With r2SCAN, at 300 K with vibrations, we obtain for Sn2Cu3Pd3 (P-6m2, No. 187) an equilibrium volume at 300 K (r2SCAN + phonons) of 15.42 Å³ per atom.

Calculations on Ir2MgO4 (Fd-3m, No. 227) with r2SCAN, at 300 K with vibrations yield an equilibrium volume at 300 K (r2SCAN + phonons) of 11.70 Å³ per atom.

Calculations on Mg4B6O13 (I-43m) with r2SCAN, at 300 K with vibrations yield an equilibrium volume at 300 K (r2SCAN + phonons) of 9.20 Å³ per atom.

Calculations on TiRhSbO6 (P42nm, No. 102) with r2SCAN, at 300 K with vibrations yield an equilibrium volume at 300 K (r2SCAN + phonons) of 11.02 Å³ per atom.

With r2SCAN, at 300 K with vibrations, we obtain for Al2CdS4 (Imma, No. 74) an equilibrium volume at 300 K (r2SCAN + phonons) of 24.30 Å³ per atom. Experiment gives Al2CdS4 (I-4) a volume of 22.82 Å³/atom (diffraction).

With r2SCAN, at 300 K with vibrations, we obtain for CoYC2 (Amm2, No. 38) an equilibrium volume at 300 K (r2SCAN + phonons) of 12.06 Å³ per atom.

Calculations on Pt2TiO6 (P-31m) with r2SCAN+rVV10, at 300 K with vibrations yield an equilibrium volume at 300 K (r2SCAN + phonons) of 11.70 Å³ per atom.

Calculations on zinc-blende MnSe (F-43m) with r2SCAN, at 300 K with vibrations yield an equilibrium volume at 300 K (r2SCAN + phonons) of 25.01 Å³ per atom. In experiments on it, the volume is 24.64 Å³/atom (diffraction).

Calculations on PdOs15Si16 (R3, No. 146) with r2SCAN, at 300 K with vibrations yield an equilibrium volume at 300 K (r2SCAN + phonons) of 13.54 Å³ per atom.

With r2SCAN, at 300 K with vibrations, we obtain for NaBa3Nd3Si6O20 (Ama2) an equilibrium volume at 300 K (r2SCAN + phonons) of 15.46 Å³ per atom.

Calculations on ScRh(BO3)2 (R-3) with r2SCAN, at 300 K with vibrations yield an equilibrium volume at 300 K (r2SCAN + phonons) of 9.63 Å³ per atom.

Calculations on CoUC2 (P4/nmm, No. 129) with r2SCAN, at 300 K with vibrations yield an equilibrium volume at 300 K (r2SCAN + phonons) of 11.18 Å³ per atom.

Calculations on ScBe2SbO6 (R-3, No. 148) with r2SCAN, at 300 K with vibrations yield an equilibrium volume at 300 K (r2SCAN + phonons) of 10.06 Å³ per atom.

With r2SCAN, at 300 K with vibrations, we obtain for GaSbO4 (Cmmm, No. 65) an equilibrium volume at 300 K (r2SCAN + phonons) of 10.87 Å³ per atom.

With r2SCAN, at 300 K with vibrations, we obtain for Al11InO17 (P63/mmc, No. 194) an equilibrium volume at 300 K (r2SCAN + phonons) of 10.81 Å³ per atom.

Calculations on Be3Zn4Si3O13 (P-43n, No. 218) with r2SCAN, at 300 K with vibrations yield an equilibrium volume at 300 K (r2SCAN + phonons) of 10.92 Å³ per atom.